## rutile nickelous fluoride (P4_2/mnm, no. 136)
B3LYP results
computed energy gap: 5.64 eV
lab value: band gap 9.0 eV

## antiferroelectric potassium cyanide
optB88-vdW results
computed Eg (direct): 5.37 eV

## K4Nb6O17 (Pna21)
B3LYP results
formation energy: -2.86 eV/atom

## C15 Laves phase Ir2Ce
MS2 results
atomic volume: 17.7 A^3/atom

## cubic yttrium sesquioxide (Ia-3, no. 206)
revTPSS results
atomic volume: 15.0 A^3/atom
lab value: volume 14.87 Å³/atom (diffraction)

## B2 AlPd
LDA results
a-axis length: 3.016 Å
lab value: a = 3.05 Å (CsCl type)

## samarium orthochromite (Pnma, no. 62)
optB86b-vdW results
atomic volume: 11.2 A^3/atom
lab value: SmCrO3 (Pm-3m): volume 11.50 Å³/atom (diffraction)

## chalcopyrite silver aluminium diselenide, geometry optimized with r2SCAN
r2SCAN0 results
computed energy gap: 3.30 eV
lab value: band gap 2.55 eV (chalcopyrite)

## roquesite (copper indium disulfide), geometry optimized with r2SCAN
an optimally tuned hybrid with spin-orbit coupling results
computed energy gap: 1.26 eV
lab value: band gap 1.53 eV (bulk)

## CuBa2TeO6 (C2/m, no. 12)
r2SCAN+U results
spin moment of copper: 0.69 μ_B

## zinc-blende BP (F-43m)
B3LYP results
computed energy gap: 2.67 eV
lab value: band gap 2.0 eV (zinc blende)

## SnGaKSe4 (I222, no. 23)
r2SCAN+D3 results
atomic volume: 30.4 A^3/atom

## strontium chromate(VI) (P2_1/c, no. 14)
LDA results
computed energy gap: 2.80 eV
lab value: band gap 2.44 eV (powder, UV-visible diffuse reflectance)

## Sb5O7I (P2_1/c, no. 14)
HSE06 results
atomic volume: 20.9 A^3/atom
lab value: volume 19.20 Å³/atom (diffraction)

## Os2CsO6 (Fd-3m, no. 227)
AM05 results
a-axis length: 10.154 Å
lab value: a = 10.149 Å (β-pyrochlore)

## cadmium tetraphosphide (P2_1/c, no. 14)
r2SCAN+rVV10 results
a-axis length: 5.259 Å
unit cell dimension b: 5.152 Å
c-axis lattice parameter: 7.634 Å
β: 99.42 degrees
lab value: a = 5.27, b = 5.19, c = 7.66 Å (X-ray diffraction, on the paper's own axes)

## barium boride (Pm-3m, no. 221)
r2SCANh results
bulk elastic modulus: 151 GPa

## NbCuK2S4 (Fddd, no. 70)
r2SCAN results
a-axis length: 5.544 Å
unit cell dimension b: 13.189 Å
c-axis lattice parameter: 23.213 Å
lab value: a = 5.585, b = 13.132, c = 23.126 Å (diffraction, on the paper's own axes)

## Rb2Zn3Se4O12 (P2_1/c, no. 14)
vdW-DF-cx results
computed energy gap: 4.09 eV

## SnGeS3 (P21/c)
BEEF-vdW results
computed Eg (direct): 1.93 eV
lab value: band gap 2.23 eV

## ZnS2 (Pa-3), on the r2SCAN structure
CAM-B3LYP results
computed energy gap: 5.36 eV
lab value: band gap 2.7 eV

## CuAg3S2 (I4_1/amd, no. 141)
rVV10 results
atomic volume: 19.0 A^3/atom
lab value: volume 18.41 Å³/atom (diffraction)

## neodymium ditelluride (P4/nmm, no. 129)
BEEF-vdW results
a-axis length: 4.555 Å
c-axis lattice parameter: 9.169 Å
lab value: a = 4.377, c = 9.06 Å (Cu2Sb type)

## cadmium tin diphosphide chalcopyrite
r2SCAN+D4 results
compressional wave velocity vp: 4.76 km/s
S-wave velocity VS: 2.56 km/s
Debye temperature: 287 K
lab value: Debye temperature 264 K (chalcopyrite)

## spinel zinc thiochromite
revTPSS results
computed Eg (direct): 1.14 eV

## anti-CdI2-type ditantalum carbide
B3LYP results
formation energy: -0.68 eV/atom
lab value: formation enthalpy -51 kcal/mol, or -0.737 eV/atom (298 K)

## rock-salt strontium monoxide, geometry optimized with r2SCAN
CAM-B3LYP results
computed Eg (direct): 8.12 eV
lab value: smallest direct gap 5.79 eV (NaCl structure, 2 K, at X)

## PbAlO4B (Pnma, no. 62)
r2SCAN results
a-axis length: 7.013 Å
unit cell dimension b: 5.746 Å
c-axis lattice parameter: 8.046 Å
lab value: a = 6.921, b = 5.713, c = 8.021 Å (diffraction, on the paper's own axes)

## Al2Co3Si3O12 garnet
PBE0 results
computed energy gap: 5.84 eV

## olivine lithium iron(II) phosphate
HSE06 results
atomic volume: 10.4 A^3/atom
lab value: volume 10.41 Å³/atom (diffraction)

## FeGa3 (P42/mnm)
revPBE+D3 results
computed Eg (direct): 0.64 eV

## Ba3Dy2P4S16 (Pbcn)
PBEsol results
formation energy: -1.22 eV/atom